First-principles data

When Mo₂WN₃ (space group No. 187) (-2% biaxial strain in the (11-20) plane) is calculated with DFT-r2SCAN, the DOS near EF (about ±0.4 eV) is 0.429 states/eV per atom and the mean biaxial stress (tension positive) is -16.50 GPa.
When divanadium pentoxide (space group No. 59) (+2% uniaxial strain along [100]) is calculated with DFT (LDA), the first-shell O bond distance (max.) is 1.995 Å and the ⟨ε⊥⟩ is -0.710 %.
We ran AM05 on Sr₄IBr₇ (space group No. 8) and found that its me* is 0.33 mₑ.
When Ge9Si (space group I-4m2) (-1.2% biaxial strain in the (001) plane) is calculated with PET-OMat-S (machine-learned potential), the E_strain is 2.423 meV/atom and the mean biaxial stress (tension positive) is -1.405 GPa.
When In3GaAlN5 (space group Cm) is calculated with DFT-PBE, the calculated band gap Eg is 0.3 eV.
When WNbSe₄ (space group No. 12) (+2% biaxial strain in the (100) plane, other dimensions held) is calculated with GFN1-xTB (tight binding), the DOS near EF (about ±0.4 eV) is 0.652 states/eV per atom.
We ran DFT-PBE on MoWN₂ (space group No. 164) (-4.5% uniaxial strain along [1-100]) and found that its ⟨ε⊥⟩ is 1.192 %.
We ran PET-MAD-S 1.6 (machine-learned potential) on Zn₃Mg₂SeTe₄ (space group No. 44) and found that its G_Hill is 19.96 GPa and its aggregate Young's modulus Y (VRH) is 51.94 GPa.
When BaPbFeBiO6 (space group F-43m) (spins alternating (111) planes) is calculated with DFT-PBE, the net magnetization is 0.0 μB/atom.
When AlInSc₂O₆ (space group No. 146) (+1% biaxial strain in the (0001) plane) is calculated with DFT-PBE (remark: doubtful), the direction-averaged hole mass mh (harmonic mean) is 1.387 mₑ.
When PbFCl-type BaFI is calculated with DFT-PBE, the V/N is 30 Å³/atom. As measured, BaFI (P4/nmm) has a volume of 28.74 Å³/atom (diffraction).
We ran DFT-PBE on germanium (remark: without LO-TO splitting) and found that its ω_max(Γ) is 276 1/cm. As measured, it has a highest zone-centre phonon of 300.7 cm⁻¹ (diamond, single crystal, 298 K, Raman scattering).